Calculated properties

- AgBiYb (P6_3mc): r²SCAN+rVV10 cell volume per atom 25 A^3/atom
- MnO8P2Sr (C2/m): r²SCAN+U cell volume per atom 12 A^3/atom
- H3Ir2Tm2 (Im-3m): r2SCAN cell volume per atom 13 A^3/atom
- perovskite CdO3V (Pnma): r2SCAN cell volume per atom 11 A^3/atom
- Al3BO6 (Pmn2_1): r²SCAN+U cell volume per atom 8 A^3/atom
- GdN4NbV (Amm2): r2SCAN cell volume per atom 11 A^3/atom
- FeS (P321): r2SCAN cell volume per atom 15 A^3/atom; vs measured: FeS (P-62c): volume = 15.08 Å³/atom (294 K, diffraction)
- SbV (Pnma): PBEsol cell volume per atom 18 A^3/atom